Al1 As1 In3 P3 (P3m1, no. 156) (ε_biax = -1.5% in the (0001) plane) was studied in DD-r2SCANH, where its theoretical bandgap energy equals 1.49 eV.
Within PBE0-1/3, C16H11BrO (P1, no. 1) is found to have a theoretical bandgap energy of 4.31 eV.
Al8 Ni3 Rh3 Ru2 (P4/mmm, no. 123) (P4/mmm ordered phase, 67% dissimilar pairs) was studied in HSE06, where its theoretical bandgap energy equals 0.00 eV.
Cd7 S3 Se1 Te3 (R3m, no. 160) was studied in r²SCAN, where its theoretical bandgap energy equals 0.00 eV.
Within HSE06, Al5 As1 Ga3 N7 (P3m1, no. 156) is found to have a theoretical bandgap energy of 0.00 eV.
Co1 Hf3 Sb2 Sc3 (P-62m, no. 189) was studied in rSCAN, where its theoretical bandgap energy equals 0.00 eV.
Within HSE06, RbIBr (Cm) (on the lattice of CsIBr) is found to have a theoretical bandgap energy of 2.09 eV.
As1 Ca4 K4 P3 (P-1, no. 2) was studied in PBE0, where its theoretical bandgap energy equals 2.91 eV.
Experimentally, WP2 (Cmc21) has a band gap of 0 eV (a metal, no gap). Within HSEsol, tungsten diphosphide (Cmc21, no. 36) is found to have a theoretical bandgap energy of 0.00 eV.
Cl2 O1 Se1 (P21/m, no. 11) (under 1 GPa pressure) was studied in PBEsol+D3(BJ), where its theoretical bandgap energy equals 2.63 eV.
NiPt3Te4 (Fmmm) (+3% biaxial strain in the (001) plane, other dimensions held) was studied in PBEsol, where its theoretical bandgap energy equals 0.00 eV.
Within PBEsol, ordered Ga0.8Al0.2P (I-4m2, no. 119) is found to have a theoretical bandgap energy of 1.45 eV.
Hf1 V1 (Pm-3m, no. 221) (up-up-down-down antiferromagnetic order) was studied in r²SCAN, where its theoretical bandgap energy equals 0.00 eV.
Bi1 K1 Mg2 Rb1 Sb1 (Pmm2, no. 25) was studied in HSE06, where its theoretical bandgap energy equals 1.39 eV.
When NbSe2 (P63/mmc) is measured, the band gap is 0 eV (a metal, no gap). 1T-niobium(IV) selenide was studied in rev-vdW-DF2, where its theoretical bandgap energy equals 0.00 eV.
CdBe3S3Se (Pmm2) was studied in TASK, where its theoretical bandgap energy equals 3.91 eV.
Within MS1, ordered In0.6Ga0.4Sb (I-4m2, no. 119) is found to have a theoretical bandgap energy of 0.00 eV.
As1 I1 Te1 (P21/m, no. 11) (ε_biax = -1.2% in the (100) plane) was studied in evGW@r2SCAN, where its theoretical bandgap energy equals 1.41 eV.
Within HSE06, Hf2Fe2Ir2AlGa (P-4m2) is found to have a theoretical bandgap energy of 1.31 eV.
Cd2SeTe (R3m) (on the lattice of Hg2SeTe) was studied in LDA (remark: doubtful: the gap is so narrow that the bands may be crossed or inverted), where its theoretical bandgap energy equals 0.12 eV.
Within HSE06, Ge2 Np1 Rh2 (I4/mmm, no. 139) (+1.5% biaxial strain in (110), no Poisson relaxation) is found to have a theoretical bandgap energy of 0.00 eV.
M-type LuTaO4 (C2/c) (+1% biaxial strain in the (001) plane, other dimensions held) was studied in WC, where its theoretical bandgap energy equals 4.00 eV.
Within LDA (VWN), NaHS (P4/nmm) is found to have a theoretical bandgap energy of 2.73 eV.
Within HSE06+D3(BJ), C5H5NO3S (P21/c, no. 14) is found to have a theoretical bandgap energy of 4.33 eV.
O4 Sn3 Zn1 (I4mm, no. 107) was studied in DD-RSH-CAM, where its theoretical bandgap energy equals 2.05 eV.
Al4 Bi2 Ga1 In1 Sb4 (Cm, no. 8) was studied in revM11, where its theoretical bandgap energy equals 4.43 eV.
ordered AlAs0.75Sb0.25 (I-42m, no. 121) was studied in WC, where its theoretical bandgap energy equals 0.98 eV.
Within GW (G0W0 from HSE06), N2 O1 Ti2 (Cmc21, no. 36) is found to have a theoretical bandgap energy of 3.84 eV.
AlAsO4 (C2221) was studied in SCAN0, where its theoretical bandgap energy equals 7.48 eV.
ordered W0.6Mo0.4 (Fmmm, no. 69) was studied in r²SCAN, where its theoretical bandgap energy equals 0.00 eV.
MgCd3O4 (Pmmm) was studied in r²SCAN, where its theoretical bandgap energy equals 0.42 eV.
Al1 As1 Ba2 Sn1 (P21/m, no. 11) (using the Ba2GaSnAs cell parameters) was studied in ωB97X, where its theoretical bandgap energy equals 4.40 eV.